compound & symmetry & case & theory & remark & result & lab value \\
\hline
Ni2InSb & P21 & - & DFT (PBEsol) & - & ΔE_f -0.05 eV per atom & - \\
LiCr2InF8 & I422 & +1.2% biaxial strain in the (001) plane & DFT (PBE) & - & volume 12.4 Å³/atom & - \\
GeBi2Se2Te2 & Imm2 & - & PET-MAD-S 1.6 (machine-learned potential) & - & softest optical mode frequency at q = 0 (negative if unstable) -84.73 1/cm & - \\
Ti6ZnSn & P-6m2 & +1% biaxial strain in the (11-20) plane & hybrid DFT (HSE06) & - & computed band gap 0.00 eV & - \\
gray antimony (Sb) & - & -2% (101̄0) biaxial strain & vdW-DF-C09 & doubtful & density of states within about 0.2 eV of the Fermi energy 0.083 states/eV per atom & - \\
lead strontium titanium oxide PbSrTi₂O₆ & P4/mmm, no. 123 & - & DFT (PBE) & - & mass per unit volume 6.530 g/cc; avg. NN distance r_NN 2.136 angstrom; lattice parameter a 3.954 angstrom; c 7.915 angstrom; mean Pb-site bond distance (CN = 12) 2.816 angstrom & - \\
ordered Ge₀.₅Si₀.₅O₂ & P2₁, no. 4 & - & DFT (PBEsol) & - & ΔE_f -2.28 eV per atom & - \\
Nb-Ni-Al compound NbNiAl₂ & Fm3̄m, no. 225 & - & DFT (r2SCAN) & - & computed band gap 0.00 eV & - \\
lanthanum yttrium oxide La₅YO₉ & R3, no. 146 & +1.2% (0001) biaxial strain & SevenNet-0 (machine-learned potential) & - & E_strained − E_unstrained 2.856 meV atom⁻¹; average in-plane normal stress (+ tensile, − compressive) 2.328 GPa & - \\
thallium tantalum selenide Tl₃TaSe₄ & I4̄3m, no. 217 & same cell size and shape as Tl₃VSe₄ & DFT (PBE) & - & m_h* (harmonic average over directions) 0.740 m0 & - \\
Te-I & - & -1.6% (0001) biaxial strain & r2SCAN+D3(BJ) & without LO-TO splitting & highest optical phonon frequency at Γ 135 1/cm & unstrained Te (P3221): highest zone-centre phonon = 141 cm⁻¹ (Raman at room temperature) \\
HfSnGe2O8 & I-4 & +0.8% uniaxial strain along [001] & DFT (PBEsol) & doubtful & m_h* (harmonic average over directions) 1.147 m0 & - \\
Ni-Co-Pd compound NiCoPd & P3m1, no. 156 & - & SevenNet-0 (machine-learned potential) & - & shear modulus (VRH average) 58.96 GPa; VRH-averaged elastic modulus E 161.2 GPa; elastic constant C11 308.7 GPa; elastic constant C12 162.6 GPa; elastic constant C13 128.9 GPa; elastic constant C33 363.9 GPa & - \\
calcium gallium nitride Ca₆GaN₅ & P6₃/mcm, no. 193 & same cell size and shape as Sr₆GaN₅ & PBEsol+D3 & - & average electron effective mass 0.30 m0 & - \\
ordered WS₀.₅Se₁.₅ & - & 2D sheet & DFT (r2SCAN) & - & computed minimum direct energy gap 1.696 eV & - \\
1T-SnSe2 & P-3m1 & +1% uniaxial strain along [11-20] & MACE-MPA-0+D3(BJ) (machine-learned potential) & without LO-TO splitting & highest optical phonon frequency at Γ 211 1/cm & - \\
CsAsBr4 & Cmmm & - & DFT (r2SCAN) & - & ΔE_f -1.01 eV per atom & - \\
molybdenum oxide MoO₃ & - & 2D sheet, biaxial strain ε_∥ = +1.6% & DFT (PBE) & - & E_vac − E_VBM 8.60 eV & - \\
ordered Cd₀.₅Hg₀.₅Br₂ & P4̄m2, no. 115 & +2% (001) biaxial strain & PBE+D3(BJ) & - & E_strained − E_unstrained 1.286 meV atom⁻¹; average in-plane normal stress (+ tensile, − compressive) 0.319 GPa & - \\
diopside (CaMgSi₂O₆) & C2/c, no. 15 & - & DFT (r2SCAN) & - & m_h* (harmonic average over directions) 2.166 m0 & - \\
cadmium selenide CdSe & Fm3̄m, no. 225 & - & DFT-LDA & - & volume 21.5 Å³/atom & CdSe (P63mc): volume = 28.05 Å³/atom (diffraction) \\
barium hafnium sulfide BaHfS₃ & P6₃/mmc, no. 194 & - & DFT (r2SCAN) & - & computed band gap 0.49 eV & - \\
Li6CSe & P-6m2 & - & DFT (PBE) & doubtful: it includes the strain energy of another functional's geometry & ΔE_f -0.25 eV per atom & - \\
ordered In₀.₅Al₀.₅Sb & P4̄m2, no. 115 & - & r2SCAN+rVV10 & - & bulk modulus 52 GPa & - \\